Calculated properties

Ba2ZnBiSb (Ima2) by DFT (PBE) (remark: doubtful: the gap is so narrow that the bands may be inverted) → hole mass (harmonic mean over directions) 0.210 m_e
Zr2CN (P-3m1), Cl replacing C (ClC) (site 2 of 2), 1 in 9 by DFT (PBE) → density of states within about 0.4 eV of the Fermi level 0.285 states/eV per atom
KZnBi (P4/nmm) by mBJ → computed gap between filled and empty levels 0.000 eV
Ta2O5 (Cmmm), Sn substituting for Ta, 1 in 8 by DFT-LDA → lattice constant a 3.835 Å, lattice constant b 13.01 Å, lattice constant c 3.857 Å, mean distance from the doped site to its 6 nearest neighbours 2.040 Å, change in volume per atom 1.085 %
TiTa7Al2C6 (P3m1), N substituting for C (site 2 of 6), 16.7% N by DFT (PBEsol) → density of states within about 0.4 eV of the Fermi level 0.332 states/eV per atom
Co (Fm-3m), (110) surface plane, 5.0 Å film by DFT (PBE) → surface energy 2.43 J/m2; vs experiment: Co (Fm-3m): mean surface energy 2.282 J/m² (high temperature, near melting point)
HfTiN2Cl2 (P2_1/m), freestanding sheet, 2 layers by MACE-MPA-0+D3(BJ) (machine-learned potential) → cleavage energy 0.30 J/m2
LiInTi2O6 (R3), neutral In vacancy, 40-atom cell, from the pure elements by BLYP (remark: doubtful: it includes the strain energy of another functional's geometry) → defect formation energy 7.42 eV
In2AlGaP3As (Pm) by DFT (PBE) → mean distance from Ga to its 4 nearest neighbours 2.453 Å, mean distance from Al to its 4 nearest neighbours 2.440 Å
VW2NbO8 (Pmmm) by PW91 (remark: doubtful: it includes the strain energy of another functional's geometry) → energy of formation -2.19 eV/atom
GeSc2SeTe3 (Imm2), (100) surface plane, 8.6 Å film by HSE06 hybrid DFT → computed smallest direct gap 1.037 eV
W2MoS9 (Cmmm) by PET-MAD-S 1.6 (machine-learned potential) → bulk modulus 79 GPa
B2PN (P-4m2), Si replacing N (SiN), 1 in 8 by r2SCAN meta-GGA → lattice constant a 2.948 Å, lattice constant c 4.176 Å, mean distance from the doped site to its 4 nearest neighbours 2.012 Å, change in volume per atom 4.192 %
ZnSiN2 (P3m1), (11-20) surface plane, 7.6 Å film by HSE06@PBE → ionization energy 6.20 eV
ZrO2, (100) film, about 8 Å thick, with S for the outermost O by HSE06@PBE → ionization energy 7.17 eV
Sr2CuO2I2, La replacing Sr (LaSr) in a sheet, 12.5% La by DFT (PBE) → height between the outermost atoms 6.897 Å, mean distance from the doped site to its 4 nearest neighbours 2.446 Å, change in area per atom 0.957 %
ordered Mg0.6Zn0.4O, thin (100)-oriented layer, about 13 Å thick ({211} on the underlying cubic axes), with Sn for the outermost Zn by DFT (PBEsol) → ionization energy 5.00 eV
Cs3RbBa4I12 (Pm) by DFT (PBEsol) → mean electron mass 0.95 m_e
ZnCl2 (R-3m), freestanding sheet, 3 layers by HSE06@PBE → electron affinity 3.09 eV
Ge4SeS3, sheet by LDA+SOC → electron affinity 3.71 eV
BCT-ZnO by DFT (PBEsol) → volume 12.4 Å³/atom; vs experiment: ZnO (P63mc): volume 11.80 Å³/atom (diffraction)
IrNiGeSi (Pmc2_1) by DFT (PBEsol) → density of states within about 0.2 eV of the Fermi level 0.319 states/eV per atom
LiMg2 (P-3m1), (10-10) surface plane, 8.2 Å film by DFT (PBEsol) → density of states within about 0.2 eV of the Fermi level 0.414 states/eV per atom
Al3InO6 (R3) by PBEsol+D3 → energy of formation -2.73 eV/atom